Compound  Space group  Case  Functional  Result  measured
cadmium gallium sulfide  Fd$\bar{3}$m, no. 227  -  PET-OMat-S (machine-learned potential)  atomic volume 20.8 A^3/atom  CdGa2S4 (I-4): volume = 22.37 Å³/atom (diffraction)
RhPt  R$\bar{3}$m, no. 166  +1.2% [1$\bar{1}$00]/[11$\bar{2}$0] shear strain  PET-OMAD-S (machine-learned potential)  minimum optical phonon frequency ω$_{min}$ at the Γ point (imaginary modes negative) 126.5 1/cm  -
NiSiN$_2$  P3m1, no. 156  +4.5% [11$\bar{2}$0]/[0001] shear strain  DFT (PBEsol)  average nearest-neighbour interatomic distance 1.777 angstrom; shortest Si–neighbor distance in the first coordination shell 1.734 angstrom; first-shell Si bond distance (max.) 1.788 angstrom  -
B2 ScAl  -  -2.4% biaxial strain parallel to (001)  PET-OMAD-S (machine-learned potential)  atomic volume 18.5 A^3/atom  -
InB$_4$N$_4$P  R3m, no. 160  -  PET-OMat-S (machine-learned potential)  atomic volume 8.7 A^3/atom  -
NbOCl3  P42/mnm  at 4.5 GPa  r²SCAN+D3(BJ)  (V − V$_0$)/V$_0$ -13.53 %  -
EuIrGe3  I4mm  -  DFT (PBEsol)  net magnetization 1.34 μB per atom  saturation moment per atom = 1.4 μB (single crystal, in a saturating field, high-field magnetization)
WRe$_3$  P4/mmm, no. 123  -  PET-OMat-S (machine-learned potential)  elastic modulus C$_{44}$ 130.7 GPa; Hill-averaged Poisson ratio 0.389; longitudinal acoustic velocity (polycrystalline average) 4.662 km/s; polycrystalline transverse sound velocity 1.986 km/s; Debye temperature from elastic wave velocities 268.6 K  WRe3 (α-Mn type, I-43m): Debye temperature = 348 K (calorimetric)
Ti$_6$BSn$_2$  P$\bar{6}$2m, no. 189  -  DFT (PBE)  average DOS within approximately ±0.2 eV of the Fermi level 0.670 states/eV per atom  -
YIn$_2$GaO$_6$  R3, no. 146  +1% axial strain in the [1$\bar{1}$00] direction  DFT (PBE)  a 5.533 angstrom; lattice parameter c 14.52 angstrom; calculated density 6.313 g/cm3; average nearest-neighbour interatomic distance 2.083 angstrom; shortest Ga–neighbor distance in the first coordination shell 1.974 angstrom; first-shell Ga bond distance (max.) 2.154 angstrom  -
ZrTiO4  Cmmm  +0.8% biaxial strain in the (100) plane  DFT (PBE)  calculated minimum vertical band gap 2.158 eV  unstrained ZrTiO4 (alloy, Pbcn): band gap = 3.65 eV (diffuse reflectance at room temperature)
Zr$_8$C$_3$N$_5$  C2/m, no. 12  C2/m-ordered, unlike-pair fraction 54%  PET-OMat-S (machine-learned potential)  Voigt–Reuss–Hill shear modulus 149.3 GPa; VRH-averaged elastic modulus E 368.6 GPa; energy relative to the ordered Cm structure -7.221 meV per atom  -